First-principles data

With HSE06, we obtain for tugarinovite (molybdenum dioxide) a calculated minimum vertical gap between the valence and conduction bands of 0.51 eV.

With r2SCAN0, we obtain for BaTe4O9 [C2/c] a calculated minimum vertical gap between the valence and conduction bands of 5.54 eV.

With PBE0, we obtain for cubic SrTiO3 [Pm-3m] a calculated minimum vertical gap between the valence and conduction bands of 4.46 eV. In the lab, SrTiO3 (Pm-3m) shows a smallest direct gap of 3.74 eV (photoelectrolysis quantum efficiency).

Calculations on spinel LiTi2O4 [#227] with B3LYP yield a calculated minimum vertical gap between the valence and conduction bands of 0.86 eV.

With RPBE, we obtain for perovskite barium tin oxide a calculated minimum vertical gap between the valence and conduction bands of 0.73 eV. In experiments on it, the smallest direct gap is 3.5 eV (single crystal, onset of direct absorption, approximate, ellipsometry).

With HISS, we obtain for Sr2(VO)3(SeO3)5 [Pnma] (on the r2SCAN+U structure) a calculated minimum vertical gap between the valence and conduction bands of 5.22 eV.

With AM05, we obtain for γ-tin(IV) nitride a calculated minimum vertical gap between the valence and conduction bands of 0.55 eV. In the lab, Sn3N4 (Fd-3m) shows a band gap of 1.6 eV (γ, spinel, direct, approximate).

With HSEsol, we obtain for chromium difluoride [#14] a calculated minimum vertical gap between the valence and conduction bands of 3.86 eV.

Calculations on LGSe [#33] with B3LYP yield a calculated minimum vertical gap between the valence and conduction bands of 3.25 eV. When it is measured, the band gap is 3.13 eV (295 K, optical transmittance).

With CAM-B3LYP, we obtain for KBiSe2 [R-3m] (on the r2SCAN+rVV10 structure) a calculated minimum vertical gap between the valence and conduction bands of 4.43 eV. In the lab, KBiSe2 (alloy, Fm-3m) shows a band gap of 0.84 eV (diffuse reflectance).

Calculations on tetragonal thallium indium ditelluride [#140] with vdW-DF3-opt2 yield a calculated minimum vertical gap between the valence and conduction bands of 0.54 eV.

With r2SCAN, we obtain for chalcopyrite silver aluminium sulfide [#122] a calculated minimum vertical gap between the valence and conduction bands of 2.48 eV. When it is measured, the band gap is 3.13 eV (single crystal, room-temperature gap).